Simulation summary

compound  space group  experiment  theory  ε_elec from r2SCAN
rhombohedral MgCdSn2O6  R3  -  r2SCAN  4.10
hexagonal CaIn2N2  P6_3/mmc  -  r2SCAN  8.28
zinc-blende ZnSe  F-43m  electronic permittivity = 5.75 (286 K)  r2SCAN  6.39
alpha-SnSe  Pnma  electronic permittivity = 16 (single crystal, along c, 295 K, far-infrared reflectance)  r2SCAN  18.97
NaLiZnBr4  Pc  -  r2SCAN  2.77
orthorhombic NaTaS3  Pnma  -  r2SCAN  18.97
In2Ge2O7  Fd-3m  -  r2SCAN  4.30
cubic double perovskite Cs2NaBiF6  -  -  r2SCAN  2.36
rhombohedral NaInS2  R-3m  -  r2SCAN  5.34
CsKTlAsS3  P1  -  r2SCAN  4.66
hexagonal AcBr3  P6_3/m  -  r2SCAN  3.76
hexagonal Li4Sr3CaAs4  P6_3mc  -  r2SCAN  7.69